Calculated properties

DFT-PBEsol gives Nb2FeC in R-3m a highest magnetic moment on any atom of 1.91 Bohr magnetons, a volume magnetization μ_0M of 0.00 T, an abs((N_↑ − N_↓)/(N_↑ + N_↓)) at E_F of 0.00 % and an energy gain of the FM state over the most stable alternative spin configuration of -20 meV per magnetic atom.
r2SCAN+rVV10 gives LaRuF7 in P-1 (remark: the magnetic order is undecided) a highest magnetic moment on any atom of 1.16 Bohr magnetons, a volume magnetization μ_0M of 0.00 T and an energy gain of the FM state over the most stable alternative spin configuration of -1 meV per magnetic atom.
r2SCAN+U+rVV10 predicts that AuCr2SbO4 in P3 has a highest magnetic moment on any atom of 2.41 Bohr magnetons, a volume magnetization μ_0M of 0.00 T, an abs((N_↑ − N_↓)/(N_↑ + N_↓)) at E_F of 0.00 % and an energy gain of the FM state over the most stable alternative spin configuration of -61 meV per magnetic atom.
DFT-r2SCAN gives Gd4PdO7 in C2/m (remark: the magnetic order is undecided) a highest magnetic moment on any atom of 6.85 Bohr magnetons, a volume magnetization μ_0M of 0.00 T and an energy gain of the FM state over the most stable alternative spin configuration of -4 meV per magnetic atom.
r2SCAN+U gives CoPtGa2O6 in P-1 a highest magnetic moment on any atom of 2.58 Bohr magnetons, a volume magnetization μ_0M of 0.00 T and an energy gain of the FM state over the most stable alternative spin configuration of -4 meV per magnetic atom.
DFT-r2SCAN predicts that strontium pernitride in Pa-3 has a highest magnetic moment on any atom of 0.35 Bohr magnetons, a volume magnetization μ_0M of 0.00 T and an energy gain of the FM state over the most stable alternative spin configuration of -33.7 meV per magnetic atom.
DFT-r2SCAN gives ScZr8Co9Ni3Sn9 in P31m a highest magnetic moment on any atom of 1.41 Bohr magnetons, a volume magnetization μ_0M of 0.00 T and an abs((N_↑ − N_↓)/(N_↑ + N_↓)) at E_F of 0.00 %.
r2SCAN+U+rVV10 predicts that CrSn2O6 in P-42_1m (remark: the magnetic order is undecided) has a highest magnetic moment on any atom of 1.99 Bohr magnetons.
When CsMnP (P4/nmm) is measured, the ordered moment is 3.55 μB (for Mn, at 5 K, by neutron diffraction, on a powder). r2SCAN+rVV10 predicts that CsMnP in P4/nmm has a highest magnetic moment on any atom of 3.88 Bohr magnetons, a volume magnetization μ_0M of 0.00 T and an energy gain of the FM state over the most stable alternative spin configuration of -465 meV per magnetic atom.
r2SCAN+U gives GaTiO3 in C2 a highest magnetic moment on any atom of 0.66 Bohr magnetons, a volume magnetization μ_0M of 0.00 T and an energy gain of the FM state over the most stable alternative spin configuration of -17 meV per magnetic atom.
DFT-r2SCAN predicts that NdRu2O5 in Pnma (remark: 4f moments left out; the magnetic order is undecided) has a highest magnetic moment on any atom of 0.34 Bohr magnetons and an energy gain of the FM state over the most stable alternative spin configuration of 0.0 meV per magnetic atom.
DFT-HSE06 gives Fe2GeO5 in P-1 a highest magnetic moment on any atom of 4.04 Bohr magnetons, a volume magnetization μ_0M of 0.00 T and an energy gain of the FM state over the most stable alternative spin configuration of -38 meV per magnetic atom.
DFT-r2SCAN predicts that La2MgMoO6 in P2_1/c has a highest magnetic moment on any atom of 1.00 Bohr magnetons, a volume magnetization μ_0M of 0.00 T and an energy gain of the FM state over the most stable alternative spin configuration of -1 meV per magnetic atom.
r2SCAN+U predicts that SrNiHf2O6 in C2/m has a highest magnetic moment on any atom of 1.66 Bohr magnetons, a volume magnetization μ_0M of 0.00 T and an energy gain of the FM state over the most stable alternative spin configuration of -75 meV per magnetic atom.
DFT-r2SCAN gives MgMn3Ni4 in P4/mmm a highest magnetic moment on any atom of 3.79 Bohr magnetons, a volume magnetization μ_0M of 1.69 T, an abs((N_↑ − N_↓)/(N_↑ + N_↓)) at E_F of 2 % and an energy gain of the FM state over the most stable alternative spin configuration of 60 meV per magnetic atom.
DFT-r2SCAN predicts that Sc2Mn5 in C2 has a highest magnetic moment on any atom of 4.13 Bohr magnetons, a volume magnetization μ_0M of 0.00 T, an abs((N_↑ − N_↓)/(N_↑ + N_↓)) at E_F of 0.00 % and an energy gain of the FM state over the most stable alternative spin configuration of -252 meV per magnetic atom.